First-principles data

When PdNiCo₂Si₄ in P1, #1 (superlattice period 2 + 2) is calculated with LAK (remark: doubtful: it includes the strain energy of another functional's geometry), the formation energy from the elements is -0.17 eV per atom. When Mo₂B₃ in Cmcm, #63 is calculated with hybrid DFT (HSE06), the average volume per atom is 9.2 Å³/atom. We ran SOGGA on GaFeCr₂ in Immm, #71 and found that its DOS within ~0.4 eV of E_F is 0.899 states/eV per atom. When Ga₂CuNi₃Hf₂ in P3m1, #156 is calculated with DFT (LDA), the DOS within ~0.4 eV of E_F is 0.525 states/eV per atom. When GaAlNp in P6/mmm, #191 (superlattice period 2 + 2) is calculated with DFT-PBEsol, the average volume per atom is 18.0 Å³/atom. We ran hybrid DFT (HSE06) on Sc4As2BiSb in R-3m (1 + 1 superlattice) and found that its DOS within ~0.4 eV of E_F is 0.148 states/eV per atom. When AuCd-type PtMo is calculated with DFT (r2SCAN), the a-axis lattice constant is 4.477 Å, the cell parameter along the b axis is 2.729 Å, the lattice constant c is 4.951 Å, the mass per unit volume is 15.98 g/cm3, the mean nearest-neighbour (NN) spacing is 2.729 Å and the mean interatomic distance between platinum and its 12 nearest neighbouring atoms is 2.777 Å. In the lab, PtMo (Pmma) shows a = 4.475, b = 2.729, c = 4.914 Å (on the paper's own axes). In the lab, PtMo (phase not stated) shows a density of 15.7 g/cm³ (approximate). When ScRuGa in Imma is calculated with DFT-PBEsol, the average volume per atom is 16.1 Å³/atom. We ran DFT-PBEsol on WRh2Ni in Amm2 and found that its formation energy from the elements is -0.22 eV per atom. We ran DFT-PBEsol on Pt₂CoFe₃ in P2/m, #10 and found that its net magnetization is 1.78 Bohr magnetons per atom. When SnCu₄GeS₂Te₄ in Pmn2₁, #31 (superlattice period 2 + 2) is calculated with DFT-PBEsol, the DOS within ~0.4 eV of E_F is 0.290 states/eV per atom. When In₂AsP in P4/nmm, #129 (superlattice period 2 + 2) is calculated with rSCAN, the DOS within ~0.4 eV of E_F is 0.481 states/eV per atom. We ran hybrid DFT (HSE06) on Ir2Ni4Al2C in P4/mmm and found that its computed electronic band gap is 0.00 eV. When GaYSiGe in P4/mmm, #123 (superlattice period 1 + 1) is calculated with DFT (LDA) (remark: doubtful: it includes the strain energy of another functional's geometry), the formation energy from the elements is -0.47 eV per atom. We ran DFT-PBEsol on Ti4CN in I-4m2 (1 + 1 superlattice) and found that its average volume per atom is 12.7 Å³/atom. When CuAgP2N4 in I-4 (1 + 1 superlattice) is calculated with hybrid DFT (HSE06) (remark: doubtful: two programs disagree under PBEsol), the formation energy from the elements is -0.22 eV per atom. When AlTiZrHfN in Amm2, #38 (superlattice period 1 + 1) is calculated with hybrid DFT (HSE06), the computed electronic band gap is 0.00 eV. We ran PET-OMat-S (machine-learned potential) on Al₂RuCu in P4/mmm, #123 (superlattice period 2 + 2) and found that its average volume per atom is 13.5 Å³/atom. We ran DFT (r2SCAN) on YMg₂SiGe in Cmmm, #65 (superlattice period 1 + 1) and found that its DOS within ~0.4 eV of E_F is 0.402 states/eV per atom. We ran DFT-PBEsol on Sn₂AuPdCu₂ in I4mm, #107 (superlattice period 1 + 1) and found that its K_0 is 123 GPa. We ran DFT-PBEsol on Zn₄CuCaBaGe₃ in Pmm2, #25 (superlattice period 1 + 1) and found that its formation energy from the elements is -0.33 eV per atom. We ran hybrid DFT (HSE06) on SnPb₂MgS₄ in C2/m, #12 and found that its mass per unit volume is 5.961 g/cm3, its mean nearest-neighbour (NN) spacing is 2.733 Å, its a-axis lattice constant is 13.54 Å, its cell parameter along the b axis is 4.045 Å, its lattice constant c is 7.094 Å and its β (conventional cell) is 100.6 °. We ran r2SCAN+rVV10 on NbTaS₄ in R3m, #160 (superlattice period 1 + 1) (remark: doubtful: it includes the strain energy of another functional's geometry) and found that its formation energy from the elements is -1.26 eV per atom. We ran r2SCAN+D3(BJ) on 3R-NbS₂ and found that its mass per unit volume is 4.474 g/cm3, its mean nearest-neighbour (NN) spacing is 2.472 Å, its a-axis lattice constant is 3.332 Å, its lattice constant c is 18.18 Å and its mean interatomic distance between niobium and its 6 nearest neighbouring atoms is 2.472 Å. Experiment gives NbS2 (R3m) a density of 4.4 g/cm³ (rhombohedral, 298 K) and a = 3.33, c = 17.91 Å (rhombohedral).